Calculated properties

Formula & Space group & Method & Remark & Result & experiment \\
\hline
Heusler Ni2TiGa & Fm-3m & BEEF-vdW & - & a 5.919 Å & a = 5.88 Å (diffraction) \\
hexagonal Pb3Sc5 & P63/mcm, no. 193 & BEEF-vdW & - & a 8.600 Å; c-axis lattice parameter 6.202 Å & a = 8.467, c = 6.158 Å (diffraction) \\
PbVO2(SeO3)F & Pbca & PBE+U & - & a 8.336 Å; b 13.226 Å; c-axis lattice parameter 10.023 Å & a = 8.147, b = 13.026, c = 9.812 Å (293 K, diffraction, on the paper's own axes) \\
AsSeI & P21/c & vdW-DF2 & - & a 9.567 Å; b 4.417 Å; c-axis lattice parameter 13.745 Å; lattice angle β 131.53 ° & - \\
orthorhombic cesium tin triiodide & Pnma, no. 62 & optB88-vdW & it relaxed far from the starting structure & a 8.973 Å; b 12.410 Å; c-axis lattice parameter 8.288 Å & a = 10.35, b = 4.763, c = 17.684 Å (300 K, diffraction, on the paper's own axes) \\
beta-ferrous sulphate & - & revPBE+D3 & D3 may have made this false & a 8.775 Å; b 6.803 Å; c-axis lattice parameter 4.822 Å & a = 8.704, b = 6.801, c = 4.787 Å (293 K, diffraction, on the paper's own axes) \\
tetragonal AlNdGe & I41md, no. 109 & r2SCAN meta-GGA & - & a 4.267 Å; c-axis lattice parameter 14.663 Å & a = 4.231, c = 14.636 Å (tetragonal LaPtSi type, 173 K, single crystal x-ray diffraction) \\
YAg & Pm-3m & PBE0 & - & a 3.644 Å & a = 3.619 Å (300 K) \\